Calculated properties

GeSSe (#156) by MACE-MPA-0+D3(BJ) (machine-learned potential) -> shear modulus (Hill average) 18.82 GPa, Young's modulus (Hill average) 49.35 GPa, elastic constant C11 127.4 GPa, elastic constant C12 53.95 GPa, elastic constant C13 13.73 GPa, elastic constant C33 44.83 GPa
rocksalt LaN by PBEsol -> shear modulus (Hill average) 72.67 GPa, Young's modulus (Hill average) 183.6 GPa, elastic constant C11 225.0 GPa, elastic constant C12 81.15 GPa, elastic constant C44 73.18 GPa, Poisson's ratio (Hill average) 0.263
GeV4C4Sn (Imm2) by MACE-MPA-0 (machine-learned potential) -> shear modulus (Hill average) 20.59 GPa, Young's modulus (Hill average) 58.60 GPa
LaSm (#166) by MACE-MPA-0 (machine-learned potential) -> shear modulus (Hill average) 19.30 GPa, Young's modulus (Hill average) 47.47 GPa, elastic constant C11 58.97 GPa, elastic constant C12 15.80 GPa, elastic constant C13 11.91 GPa, elastic constant C33 66.23 GPa
AgInTe2 (#115) by PBEsol -> shear modulus (Hill average) 14.03 GPa, Young's modulus (Hill average) 38.10 GPa, energy relative to the I-42d structure 7.98 meV/atom, Poisson's ratio (Hill average) 0.358, longitudinal speed of sound in a polycrystal 3.250 km/s, transverse speed of sound in a polycrystal 1.527 km/s; vs observed: AgInTe2 (I-42d): longitudinal speed of sound 3.12 km/s (at room temperature, by ultrasonic pulse-echo, on a polycrystal); AgInTe2 (diamond-like, I-42d): transverse speed of sound 1.516 km/s (ceramic, ultrasonic resonance interference)
ordered Ga0.5Al0.5P (#156) by PBEsol -> shear modulus (Hill average) 47.74 GPa, Young's modulus (Hill average) 120.8 GPa, elastic constant C11 155.8 GPa, elastic constant C12 57.02 GPa, elastic constant C13 41.00 GPa
rocksalt InN (#225) by GFN1-xTB (tight binding) -> shear modulus (Hill average) 73.59 GPa, Young's modulus (Hill average) 185.1 GPa, elastic constant C11 294.6 GPa, elastic constant C12 43.31 GPa, elastic constant C44 50.65 GPa
In2Te5 (#87) by PET-MAD-S 1.6 (machine-learned potential) -> shear modulus (Hill average) 12.34 GPa, Young's modulus (Hill average) 29.58 GPa, elastic constant C11 32.79 GPa, elastic constant C12 0.97 GPa, elastic constant C13 9.56 GPa, elastic constant C33 47.13 GPa
chalcopyrite LiGaSe2 by PET-OMat-S (machine-learned potential) -> shear modulus (Hill average) 18.51 GPa, Young's modulus (Hill average) 47.31 GPa, elastic constant C11 51.92 GPa, elastic constant C12 23.36 GPa, elastic constant C13 29.39 GPa, elastic constant C33 51.86 GPa
Y2InAl2N5 (#160) by MACE-MPA-0+D3(BJ) (machine-learned potential) -> shear modulus (Hill average) 80.34 GPa, Young's modulus (Hill average) 211.4 GPa, elastic constant C11 302.4 GPa, elastic constant C12 160.1 GPa, elastic constant C13 99.60 GPa, elastic constant C33 397.7 GPa
ordered Sn0.3Si0.7 (#160) by PET-OMat-S (machine-learned potential) -> shear modulus (Hill average) 40.78 GPa, Young's modulus (Hill average) 100.7 GPa, elastic constant C11 121.0 GPa, elastic constant C12 36.99 GPa, elastic constant C13 29.63 GPa, elastic constant C33 134.5 GPa
GeSi4C5 (I-4) by SevenNet-l3i5 (machine-learned potential) -> shear modulus (Hill average) 126.1 GPa, Young's modulus (Hill average) 311.4 GPa, elastic constant C11 333.1 GPa, elastic constant C12 108.6 GPa, elastic constant C13 146.0 GPa, elastic constant C33 295.9 GPa
TiV2Si6 (#21) by PET-OMAD-S (machine-learned potential) -> shear modulus (Hill average) 121.6 GPa, Young's modulus (Hill average) 291.5 GPa, Poisson's ratio (Hill average) 0.199, longitudinal speed of sound in a polycrystal 8.425 km/s, transverse speed of sound in a polycrystal 5.165 km/s, elastic Debye temperature 724.1 K
Li2GeS3 (#9) by SevenNet-0 (machine-learned potential) -> shear modulus (Hill average) 12.12 GPa, Young's modulus (Hill average) 31.60 GPa, Poisson's ratio (Hill average) 0.304, longitudinal speed of sound in a polycrystal 4.226 km/s, transverse speed of sound in a polycrystal 2.244 km/s, elastic Debye temperature 270.6 K
V3PtZn8 (#123) by MACE-MPA-0 (machine-learned potential) (remark: not the ground state) -> shear modulus (Hill average) 58.99 GPa, Young's modulus (Hill average) 153.7 GPa, elastic constant C11 173.6 GPa, elastic constant C12 110.8 GPa, elastic constant C13 105.5 GPa, elastic constant C33 178.2 GPa
SrFeSO2 (#123) by PET-OMat-S (machine-learned potential) -> shear modulus (Hill average) 37.21 GPa, Young's modulus (Hill average) 97.34 GPa, elastic constant C11 164.3 GPa, elastic constant C12 104.7 GPa, elastic constant C13 30.92 GPa, elastic constant C33 128.4 GPa
PtRh3CuAl3 (P4mm) by PET-OMat-S (machine-learned potential) -> shear modulus (Hill average) 79.43 GPa, Young's modulus (Hill average) 208.8 GPa, elastic constant C11 251.6 GPa, elastic constant C12 166.6 GPa, elastic constant C13 144.3 GPa, elastic constant C33 276.1 GPa
ordered AlP0.5As0.5 (#160) by PBE+D4 -> shear modulus (Hill average) 45.15 GPa, Young's modulus (Hill average) 114.0 GPa, elastic constant C11 149.0 GPa, elastic constant C12 50.01 GPa, elastic constant C13 40.48 GPa
TaW2Ti (Pmmm) by EAM (force field) -> shear modulus (Hill average) 95.95 GPa, Young's modulus (Hill average) 249.7 GPa, Poisson's ratio (Hill average) 0.301, longitudinal speed of sound in a polycrystal 4.773 km/s, transverse speed of sound in a polycrystal 2.546 km/s, elastic Debye temperature 331.1 K
FeCo2Ni (#47) by PET-OMat-S (machine-learned potential) -> shear modulus (Hill average) 71.06 GPa, Young's modulus (Hill average) 187.6 GPa, Poisson's ratio (Hill average) 0.320, longitudinal speed of sound in a polycrystal 5.543 km/s, transverse speed of sound in a polycrystal 2.853 km/s, elastic Debye temperature 427.0 K
ZrTi3Si3Ge (#6) by PET-OMAD-S (machine-learned potential) -> shear modulus (Hill average) 88.00 GPa, Young's modulus (Hill average) 217.8 GPa, Poisson's ratio (Hill average) 0.237, longitudinal speed of sound in a polycrystal 6.979 km/s, transverse speed of sound in a polycrystal 4.097 km/s, elastic Debye temperature 542.2 K
YInN2 (#129) by PET-OMAD-S (machine-learned potential) -> shear modulus (Hill average) 102.8 GPa, Young's modulus (Hill average) 253.9 GPa, elastic constant C11 280.8 GPa, elastic constant C12 67.84 GPa, elastic constant C13 110.4 GPa, elastic constant C33 310.0 GPa
Ga4SbP3 (P-43m), on the lattice of Al4SbP3 by PBEsol -> shear modulus (Hill average) 44.65 GPa, Young's modulus (Hill average) 110.0 GPa, elastic constant C11 111.3 GPa, elastic constant C12 47.17 GPa, elastic constant C44 55.74 GPa
NaAgCl2 (P4/mmm) by PET-MAD-S 1.6 (machine-learned potential) -> shear modulus (Hill average) 13.08 GPa, Young's modulus (Hill average) 35.34 GPa, elastic constant C11 54.26 GPa, elastic constant C12 36.56 GPa, elastic constant C13 25.42 GPa, elastic constant C33 71.05 GPa